## AlFe$_3$Mn$_4$ [P4mm]
r2SCAN results
volume: 13.1 Å³ per atom

## In$_2$Pd$_4$Mg$_3$ [R$\bar{3}$m]
r2SCAN+rVV10 results
volume: 17.4 Å³ per atom

## Ag$_2$K [P6$_3$/mmc]
r2SCAN results
volume: 24.1 Å³ per atom

## PbSi$_{15}$F$_{64}$ [P$\bar{4}$3m]
rev-vdW-DF2 results
volume: 16.2 Å³ per atom

## BeZnTe$_2$ [I$\bar{4}$2d]
HSE06 results
volume: 25.4 Å³ per atom

## AgInAl4Se8 [C2]
r2SCAN results
volume: 25.8 Å³ per atom

## VScO$_4$ [P2/c]
r2SCAN+U results
volume: 10.2 Å³ per atom
measured: VScO4 (I41/amd): volume 11.79 Å³/atom (296 K, diffraction)

## Sc$_9$O$_5$Te$_5$ [P4/n]
r2SCAN+rVV10 results
volume: 18.7 Å³ per atom

## Al$_2$ZrSi [I$\bar{4}$m2]
r2SCAN results
volume: 16.4 Å³ per atom

## AgSbSe$_2$ [Pnma]
r2SCAN+rVV10 results
volume: 26.5 Å³ per atom

## ZnBaP$_2$O$_7$ [P$\bar{1}$]
r2SCAN results
volume: 13.1 Å³ per atom
measured: volume 13.01 Å³/atom (diffraction)

## Cr$_2$Ba$_3$O$_8$ [R$\bar{3}$m]
r2SCAN results
volume: 15.7 Å³ per atom
measured: volume 15.68 Å³/atom (296 K, diffraction)

## CdAg$_2$O$_4$ [I4$_1$/amd]
r2SCAN results
volume: 14.4 Å³ per atom

## Ni$_8$Co$_4$Fe [C2/m]
r2SCAN results
volume: 10.7 Å³ per atom

## MoZr$_{31}$N$_{32}$ [Pm$\bar{3}$m]
r2SCAN results
volume: 12.0 Å³ per atom

## Ti$_4$ScN$_6$ [Cmcm]
r2SCAN results
volume: 10.1 Å³ per atom